{"formula": "Zr2PdSi2", "sg": "Immm", "case": "+2% uniaxial strain along [010]", "xc": "PBEsol", "volume per atom [A^3/atom]": 16.8}
{"formula": "SrSb4O6Br2", "sg": "I4/mmm", "case": "+1.5% biaxial strain parallel to (001)", "xc": "SevenNet-l3i5+D3(BJ) (machine-learned potential)", "volume per atom [A^3/atom]": 17.9}
{"formula": "La2Co4SiGeN2", "sg": "Amm2", "case": "ferromagnetic order", "xc": "PBEsol", "volume per atom [A^3/atom]": 13.8}
{"formula": "WAu5", "sg": "P-62m", "case": "+1.2% biaxial strain parallel to (0001)", "xc": "PBEsol", "volume per atom [A^3/atom]": 17.1}
{"formula": "Ni2AuCuIn8", "sg": "P422", "xc": "PET-OMat-S (machine-learned potential)", "volume per atom [A^3/atom]": 20.1}
{"formula": "Ti2S", "sg": "P63/mmc", "xc": "HSE06", "volume per atom [A^3/atom]": 15.7, "observed": "Ti2S (Pnnm): volume 14.72 Å³/atom (diffraction)"}
{"formula": "RbTlSc2S4", "sg": "P-6m2", "xc": "LDA", "volume per atom [A^3/atom]": 22.1}
{"formula": "ordered Ge0.4Si0.6", "sg": "Imma", "case": "+1% biaxial strain parallel to (010)", "xc": "MACE-MPA-0 (machine-learned potential)", "volume per atom [A^3/atom]": 21.7}
{"formula": "Ir2Ni", "sg": "P-3m1", "case": "+0.75% biaxial strain in the (11-20) plane", "xc": "r2SCAN+rVV10", "volume per atom [A^3/atom]": 13.2}
{"formula": "Gd3Ni3AlGa2", "sg": "Amm2", "xc": "PET-OMat-S (machine-learned potential)", "volume per atom [A^3/atom]": 18.4}
{"formula": "HfZrS3Te", "sg": "P3m1", "xc": "rev-vdW-DF2", "volume per atom [A^3/atom]": 24.2}
{"formula": "Zr2VFe3", "sg": "R-3m", "case": "spins 120° order", "xc": "PBEsol", "volume per atom [A^3/atom]": 13.9}